Calculated properties

| formula | space group | theory | result | experiment |
|---|---|---|---|---|
| Bi$_{5}$Ba$_{5}$O$_{13}$ | C2, #5 | r2SCAN shifted to the HSE06 gap | n (λ = 589 nm, E at 39° to c) 2.35; real part of the refractive index for E ∥ b at 589 nm 2.53; principal refractive index at 589 nm (27° from a) 2.64 | - |
| SnAuAgBaSe$_{4}$ | C2, #5 | r2SCAN+rVV10 shifted to the HSE06 gap | real part of the refractive index for E ∥ b at 589 nm 2.87; principal refractive index at 589 nm (5° from a) 3.24; n (λ = 589 nm, E nearly ⊥ ab) 3.29 | - |
| PtMnI$_{6}$ | P$\bar{3}$1m, #162 | r2SCAN+U+rVV10 shifted to the HSE06 gap | ordinary refractive index at 589 nm 3.17; refractive index n in the crystallographic c direction at λ = 589 nm 2.96 | - |
| CdCuTl$_{2}$F$_{6}$ | I4/mmm, #139 | r2SCAN shifted to the HSE06 gap | ordinary refractive index at 589 nm 1.76; refractive index n in the crystallographic c direction at λ = 589 nm 1.72 | - |
| K4WO5 | P-1 | r2SCAN shifted to the HSE06 gap | n(589 nm) at 31° from the b axis 1.75; n (λ = 589 nm, E at 15° to c) 1.78; principal refractive index at 589 nm (38° from a) 1.82 | - |
| C$_{12}$H$_{30}$N$_{8}$O$_{6}$Pt | P$\bar{1}$, #2 | r2SCAN+rVV10 shifted to the HSE06 gap | principal refractive index at 589 nm (26° from a) 1.58; n (λ = 589 nm, E at 47° to c) 1.76; n(589 nm) at 40° from the b axis 2.04 | - |
| U$_{2}$BiCs$_{3}$S$_{9}$ | P$\bar{3}$m1, #164 | r2SCAN+rVV10 shifted to the HSE06 gap | ordinary refractive index at 589 nm 2.76; refractive index n in the crystallographic c direction at λ = 589 nm 3.19 | - |
| wurtzite AlSb | P63mc | r2SCAN+rVV10 shifted to the HSE06 gap | ordinary refractive index at 589 nm 3.60; refractive index n in the crystallographic c direction at λ = 589 nm 3.70 | AlSb (F-43m): refractive index = 3.3 (at 2000 nm, at 2 µm wavelength); AlSb (zincblende, F-43m): refractive index = 3.4 (300 K) |
| PuLaS$_{3}$ | Pnma, #62 | r2SCAN shifted to the HSE06 gap | refractive index along the a axis at 589 nm 2.68; real part of the refractive index for E ∥ b at 589 nm 2.69; refractive index n in the crystallographic c direction at λ = 589 nm 2.87 | - |
| Al$_{2}$CuBr$_{8}$ | C2/m, #12 | r2SCAN+rVV10 shifted to the HSE06 gap | n (λ = 589 nm, E at 35° to c) 1.97; real part of the refractive index for E ∥ b at 589 nm 2.04; principal refractive index at 589 nm (38° from a) 2.23 | - |
| CoLaAsO$_{6}$ | C2, #5 | r2SCAN+U shifted to the HSE06 gap | n (λ = 589 nm, E at 21° to c) 2.18; principal refractive index at 589 nm (22° from a) 2.35; real part of the refractive index for E ∥ b at 589 nm 2.39 | - |
| Hg$_{2}$CdO$_{6}$Se | P$\bar{1}$, #2 | r2SCAN shifted to the HSE06 gap | n (λ = 589 nm, E at 26° to c) 1.91; RI (λ = 589 nm, close to the ac-plane normal) 2.00; principal refractive index at 589 nm (4° from a) 2.10 | - |